First-principles data

Task: estimate the DFT-LDA result for Ba2UNiO6 (Fm-3m).
Answer: maximum local spin moment 1.445 μ_B

Q: What does HSE06 hybrid DFT give for RbErS2 (R-3m) (-1% uniaxial strain parallel to [1-100])?
A: The maximum local spin moment is 2.963 μ_B.

Task: estimate the PBEsol+U result for Ca3NiMnO6 (R-3c) (-3.6% biaxial strain parallel to (11-20)) (remark: not the ground state).
Answer: maximum local spin moment 2.991 μ_B
In experiments on unstrained Ca3NiMnO6 (R-3c), the ordered moment is 2.2 μB (for Mn, neutron powder diffraction).

Task: estimate the rev-vdW-DF2 result for TiNiCl6 (P-31m).
Answer: maximum local spin moment 1.349 μ_B

Task: estimate the PBEsol+SOC result for CoRh (P4/nmm).
Answer: maximum local spin moment 1.585 μ_B and largest orbital moment magnitude on any atom 0.065 μ_B

Task: estimate the MGGAC result for RbCrSnSe4 (P1).
Answer: maximum local spin moment 3.117 μ_B

Q: What does r2SCAN meta-GGA give for H4MnBi3NS6 (R3)?
A: The maximum local spin moment is 4.525 μ_B.

Q: What does r2SCAN meta-GGA give for Tl2LiMnH6 (P-3m1) (under an applied pressure of 6 GPa)?
A: The maximum local spin moment is 1.632 μ_B and the local orbital moment on the most magnetic species is -0.017 μ_B.

Task: estimate the HSE06 hybrid DFT result for Na3PuO4 (Fmmm) (+3.6% biaxial (001) strain at constant perpendicular cell length).
Answer: maximum local spin moment 3.488 μ_B

Task: estimate the r2SCANh result for Zn4MnSe4Te (I-4).
Answer: maximum local spin moment 4.476 μ_B

Q: What does HLE17 give for MnTiCl6 (R-3) (applied [11-20]–[0001] shear of +1.12%)?
A: The maximum local spin moment is 4.614 μ_B.

Q: What does BLYP give for BaSrScFeO6 (F-43m) (in the BaSrScTiO6 lattice)?
A: The maximum local spin moment is 2.226 μ_B.

Q: What does HSE06 hybrid DFT give for MnIn2SnO6 (R3) (+3% biaxial strain parallel to (10-10))?
A: The maximum local spin moment is 4.590 μ_B.

Task: estimate the revTPSS result for NaCrS2 (sodium chromium disulfide) (P-3m1) (in the NaRhS2 lattice).
Answer: maximum local spin moment 2.968 μ_B
Experimentally, unstrained NaCrS2 (O3-type layered, rhombohedral, R-3m) has an ordered moment of 3 μB (for Cr, quoted experimental value).

Q: What does r2SCAN meta-GGA give for Cu2GaTiS4 (I-4)?
A: The maximum local spin moment is 0.844 μ_B.

Q: What does LDA+U give for RbFeGaF6 (P312) (applied [0001]–[1-100] shear of +1.2%)?
A: The maximum local spin moment is 3.783 μ_B.

Q: What does WC give for Sc4CoCu3 (P4/mmm) (-3.6% biaxial strain parallel to (001)) (remark: doubtful)?
A: The maximum local spin moment is 0.409 μ_B.

Task: estimate the r2SCAN meta-GGA result for LuVPO (Pmma) (+2% biaxial strain parallel to (100)).
Answer: maximum local spin moment 2.058 μ_B, strain energy 10.21 meV per atom and mean biaxial stress (tension positive) 4.649 GPa

Task: estimate the PBEsol+SOC result for CuCoP2O7 (C2).
Answer: maximum local spin moment 2.776 μ_B and largest orbital moment magnitude on any atom 0.229 μ_B

Q: What does HISS give for SrYFe2O5 (P4/mmm)?
A: The maximum local spin moment is 3.983 μ_B.

Q: What does r2SCAN meta-GGA give for LiAgVF6 (P312)?
A: The maximum local spin moment is 1.136 μ_B.

Q: What does PBEsol+U give for CaFeSi2O6 (C2/c) (spins alternating (001) planes)?
A: The maximum local spin moment is 3.717 μ_B.

Q: What does DFT (PBEsol) give for ZnMnAsO (P4/nmm) (up-down-up-down spin configuration)?
A: The maximum local spin moment is 3.739 μ_B, the energy relative to the ferromagnetically initialized state is -64.34 meV per Mn atom and the electronic DOS in a window of about ±0.4 eV centered on the Fermi energy is 0.392 states/eV per atom.

Task: estimate the PBEsol+SOC result for AgCeCu2 (P6_3/mmc).
Answer: maximum local spin moment 0.365 μ_B and largest orbital moment magnitude on any atom 0.357 μ_B